{"formula": "orthorhombic MoTc₂B", "sg": "#63", "xc": "r²SCAN", "calculated Eg [eV]": 0.00}
{"formula": "triclinic TaW₅TcO₂₁", "sg": "#1", "xc": "HSE", "calculated smallest direct band-gap energy Eg,dir [eV]": 2.58}
{"formula": "monoclinic Ti₆Ru₆OsAl", "sg": "#12", "case": "(010) slab", "xc": "r²SCAN", "WF [eV]": 4.59}
{"formula": "Ba5NiBi3", "sg": "P63/mcm", "xc": "r²SCAN", "remark": "the magnetic order is undecided", "maximum local moment m_max [μB]": 0.92, "magnetization [T]": 0.03, "absolute value of the spin polarization at EF [%]": 76, "magnetic energy difference ΔE = E_other − EFM (lowest-energy other order) [meV per magnetic atom]": 0.6}
{"formula": "cubic KCuTe", "sg": "#198", "xc": "GGA-PBEsol", "volume per atom [A^3/atom]": 28.5, "experiment": "KCuTe (P63/mmc): volume 28.57 Å³/atom (diffraction)"}
{"formula": "triclinic AgHgI₂", "sg": "#2", "xc": "HSE06+D3", "calculated Eg [eV]": 2.40}
{"formula": "orthorhombic H₂SiCO", "sg": "#36", "xc": "G0W0 with the Bethe-Salpeter equation (from r2SCAN)", "calculated optical band gap (G0W0-BSE) [eV]": 6.89, "lowest direct exciton energy (G0W0+BSE) [eV]": 6.89, "calculated exciton binding energy included in the optical gap [eV]": 0.68}
{"formula": "monoclinic LiCa₃Fe₁₂Ti₁₆O₄₈", "sg": "#8", "xc": "r2SCAN+U", "crystal density [g/cm^3]": 4.64, "ΔE vs. competing phases [meV per atom]": 38}
{"formula": "tetragonal Sr₃LaAl₂Ta₂O₁₂", "sg": "#115", "case": "(210) slab", "xc": "r²SCAN", "surface energy γ [J m-2]": 1.25}
{"formula": "orthorhombic NbGaGe", "sg": "#63", "xc": "r²SCAN", "crystal density [g/cm^3]": 7.99, "ΔE vs. competing phases [meV per atom]": 12, "cohesive energy per atom [eV/atom]": 4.73, "N(EF) [per eV per atom]": 0.24}
{"formula": "tetragonal SrCaHf₂O₆", "sg": "#137", "xc": "r²SCAN", "calculated Eg [eV]": 4.75}
{"formula": "AlSi6C7H", "sg": "P-3m1", "xc": "HSE", "calculated Eg [eV]": 2.91}
{"formula": "tetragonal MnCoNiGe", "sg": "#131", "xc": "r²SCAN", "maximum local moment m_max [μB]": 3.53, "magnetization [T]": 1.33, "absolute value of the spin polarization at EF [%]": 35, "magnetic energy difference ΔE = E_other − EFM (lowest-energy other order) [meV per magnetic atom]": 107, "experiment": "MnCoNiGe (alloy, Fm-3m): saturation moment per atom 1.025 μB (5 K, magnetisation isotherm to 50 kOe)"}
{"formula": "trigonal Mg₃₂TeSe₂₅S₆", "sg": "#156", "xc": "r²SCAN", "bulk modulus K [GPa]": 51}
{"formula": "rhombohedral LaGaSiO", "sg": "#160", "xc": "r2SCAN+rVV10", "net spin moment [μB per atom]": 0.00}
{"formula": "rhombohedral CaLaAsTe", "sg": "#160", "xc": "HSE", "calculated Eg [eV]": 1.26}